Computed values

Task: estimate the PBE0@PBE result for ordered Mg0.5Zn0.5O in Pmc2_1, No. 26.
Answer: theoretical Eg (direct) 4.474 eV
Experiment gives Mg0.5Zn0.5O (alloy, P63mc) a band gap of 4.5 eV (film).

Task: estimate the SevenNet-0 (machine-learned potential) result for ordered Si0.5Ge2.5P4 in Pm, No. 6.
Answer: cell volume per atom 23.2 Å³/atom

Q: What does MACE-MPA-0 (machine-learned potential) give for MnFeCo3Ni3 in P4mm (remark: without LO-TO splitting)?
A: The top zone-centre optical mode is 250 cm⁻¹.

Q: What does GGA-PBEsol give for orthorhombic BaTiO3 (+3% uniaxial strain along [010], other dimensions held)?
A: The strain energy is 7.951 meV/atom and the σ_uniaxial (tensile > 0) is 6.641 GPa.

Task: estimate the rev-vdW-DF2 result for B2 N1 P1 in P-6m2, No. 187.
Answer: hole eff. mass (directional harmonic avg.) 0.117 m_e

Q: What does HSE06 hybrid DFT give for ordered PbS0.5Se0.5 in R-3m, No. 166 (at 0.5 GPa)?
A: The theoretical E_gap is 0.69 eV.
In the lab, PbS0.5Se0.5 (alloy, Fm-3m) at ambient pressure shows a band gap of 0.33 eV (300 K).

Q: What does SevenNet-0 (machine-learned potential) give for Cs2IBr in P4/mmm?
A: The G_VRH is 3.10 GPa, the Young's modulus E in the Hill approximation is 7.92 GPa, the elastic modulus C11 is 8.03 GPa, the elastic modulus C12 is 3.53 GPa, the elastic modulus C13 is 3.54 GPa and the elastic modulus C33 is 19.34 GPa.

Q: What does rev-vdW-DF2 give for zinc-blende AgCl?
A: The Hill-averaged Poisson ratio is 0.493, the isotropic aggregate VP is 2.788 km s⁻¹, the transverse sound velocity vt of the polycrystalline aggregate is 0.335 km s⁻¹ and the θD^el is 38.00 K.
As measured, AgCl (Fm-3m) has a Debye temperature of 183 K (298 K, calorimetric, room temperature fit). As measured, AgCl (cerargyrite, Fm-3m) has a Poisson's ratio of 0.41. As measured, AgCl (rock salt, Fm-3m) has a longitudinal speed of sound of 3.132 km/s (293 K, Hill average of single-crystal constants, ultrasonic pulse) and a transverse speed of sound of 1.194 km/s (293 K, Hill average of single-crystal constants, ultrasonic pulse).

Task: estimate the MACE-MPA-0+D3(BJ) (machine-learned potential) result for sodium bismuth titanium oxide (NaBiTi2O6) in P4mm, No. 99 (remark: doubtful: it relaxed to a cell whose proportions differ from the given one's by over 8%).
Answer: elastic modulus C44 12.60 GPa and Hill-averaged Poisson ratio 0.329

Task: estimate the r2SCAN+D3(BJ) result for hexagonal La2O3 in P-3m1, No. 164.
Answer: cell volume per atom 16.3 Å³/atom
Experimentally, La2O3 (Ia-3) has a volume of 18.62 Å³/atom (diffraction).

Q: What does GGA-PBEsol give for sodium aluminum silicide (NaAlSi) in P4/nmm, No. 129 (+1.5% uniaxial strain along [001]) (remark: without LO-TO splitting)?
A: The top zone-centre optical mode is 399 cm⁻¹.

Q: What does RPBE+SOC give for platinum lead antimonide (Pt6PbSb) in P4/mmm, No. 123 (+1.5% uniaxial strain along [110])?
A: The electronic density of states near the Fermi level (within about 0.2 eV) is 0.545 states/eV per atom.

Task: estimate the GGA-PBEsol result for Pd2CoNi intermetallic in P-6m2, No. 187.
Answer: ΔEf 0.10 eV atom⁻¹

Q: What does DFT-LDA give for silver tin antimonide (Ag6SnSb) in Pmm2, No. 25?
A: The theoretical E_gap is 0.00 eV.

Task: estimate the PET-OMAD-S (machine-learned potential) result for NbTiMo2Si8 in Pm.
Answer: G_VRH 86.14 GPa, Young's modulus E in the Hill approximation 219.4 GPa, Hill-averaged Poisson ratio 0.274, isotropic aggregate VP 7.054 km s⁻¹, transverse sound velocity vt of the polycrystalline aggregate 3.937 km s⁻¹ and θD^el 543.0 K

Task: estimate the PET-OMat-S+D3(BJ) (machine-learned potential) result for TiSnS3Se in P3m1.
Answer: elastic modulus C44 7.67 GPa